First-principles data

BeZnSeTe (space group Pmm2), neutral Te interstitial, 32-atom cell, from the pure elements
functional: PET-OMat-S (machine-learned potential)
formation enthalpy: 2.55 eV

Pb<sub>2</sub>Ti<sub>4</sub>O<sub>9</sub>F<sub>2</sub> (space group C2/m), point defect Vac<sub>O</sub><sup>0</sup> (site 3 of 5), 34-atom cell, from the pure elements
functional: r²SCAN+rVV10
formation enthalpy: 5.80 eV

MoVS<sub>3</sub>Te (space group P-6m2), point defect Re<sub>Mo</sub> (next to 6 S), 1 in 6
functional: PET-OMat-S (machine-learned potential)
remark: doubtful: it includes the strain energy of another functional's geometry
substitution energy E<sub>sub</sub>: 1.37 eV

B2 ScIr, (110) face, 11.3 Å film
functional: DFT-LDA
vacuum work function: 4.07 eV

InNbO<sub>3</sub>, point defect Vac<sub>In</sub><sup>0</sup> in a sheet, 30-atom cell
functional: DFT (PBEsol)
remark: doubtful
electron affinity: 4.82 eV

Rh4Al (space group I4/m)
functional: WC
DOS within ~0.4 eV of E<sub>F</sub>: 0.964 states/eV per atom

Mg<sub>2</sub>PtAg<sub>3</sub>O<sub>6</sub>, slab model of the (010) surface, about 14 Å thick ({11-20} on the underlying hexagonal axes)
functional: HSE06 hybrid DFT
vacuum work function: 5.35 eV

VMnFeCo (space group F-43m), (110) face, 4.0 Å film
functional: DFT (PBEsol)
remark: doubtful
net magnetization: 1.12 μB per atom

CuSbSF<sub>2</sub> (space group Cmcm)
functional: HSE06 hybrid DFT
remark: doubtful: two programs disagree under PBEsol
lattice constant b: 12.80 Å

Ta3W3Mo (space group Cm), Re substituting for W (site 1 of 3), 1 in 12
functional: DFT (PBEsol)
substitution energy E<sub>sub</sub>: -0.30 eV

MgCdZn<sub>2</sub>O<sub>4</sub> (space group I-4m2)
functional: TPSSh
theoretical widest gap in the density of states around E<sub>F</sub>: 1.169 eV
theoretical energy gap between occupied and unoccupied states: 1.169 eV

SrCa<sub>2</sub>Te<sub>3</sub> (space group P-3m1), (11-20) face, 13.6 Å film
functional: HSE06 hybrid DFT
electron affinity: 2.45 eV

Pu<sub>4</sub>Bi<sub>3</sub>Sb (space group Pm-3m)
functional: DFT (PBEsol)
theoretical electronic band gap: 0.00 eV

digallium pentatelluride (space group I4/m), point defect In<sub>Ga</sub>, 1 in 8
functional: r²SCAN+rVV10
remark: doubtful: it includes the strain energy of another functional's geometry
substitution energy E<sub>sub</sub>: 0.00 eV

YIrPtSi2 (space group P4/nmm), (100) surface, 4.1 Å film
functional: DFT (PBEsol)
surface energy σ: 1.91 J/m²

Ca<sub>4</sub>MgIn<sub>3</sub> (space group R-3m), point defect Ag<sub>Mg</sub>, 1 in 4
functional: r2SCAN meta-GGA
DOS within ~0.4 eV of E<sub>F</sub>: 0.475 states/eV per atom

Ge4Si11C (space group Cm), neutral C-on-Si antisite (site 11 of 11), 32-atom cell
functional: HSE06 hybrid DFT
DOS within ~0.4 eV of E<sub>F</sub>: 0.019 states/eV per atom

Tl<sub>2</sub>Au<sub>4</sub>S<sub>3</sub> (space group Pmmn), point defect Pb<sub>Au</sub> (site 2 of 2), 1 in 16
functional: DFT-LDA
remark: doubtful: it includes the strain energy of another functional's geometry
substitution energy E<sub>sub</sub>: 0.67 eV

A15 trichromium silicide, point defect Pd<sub>Si</sub>, 1 in 8
functional: DFT (PBEsol)
substitution energy E<sub>sub</sub>: 2.40 eV

ScZr<sub>4</sub>Ru<sub>5</sub> (space group P4/mmm), (110) face, 4.6 Å film
functional: DFT (PBEsol)
surface energy σ: 2.18 J/m²

ZnAg (space group Fd-3m)
functional: r2SCAN meta-GGA
cell volume per atom: 15.8 Å^3/atom
observed: ZnAg (Pm-3m): volume = 15.72 Å³/atom (diffraction)

Pt<sub>3</sub>Cu<sub>2</sub>Al<sub>2</sub> (space group R3m)
functional: PET-MAD-S 1.6 (machine-learned potential)
elastic constant C<sub>44</sub>: 58.09 GPa
VRH Poisson's ratio: 0.334

Ca2CrNbO6 (space group P21/c), (010) surface, 8.2 Å film
functional: r2SCAN meta-GGA
remark: not the ground state
theoretical electronic band gap: 1.17 eV

In<sub>2</sub>Ga<sub>5</sub>Sb<sub>7</sub> (space group I-4m2), point defect Zn<sub>Ga</sub> (site 1 of 3), 1 in 10
functional: r2SCAN meta-GGA
substitution energy E<sub>sub</sub>: 0.45 eV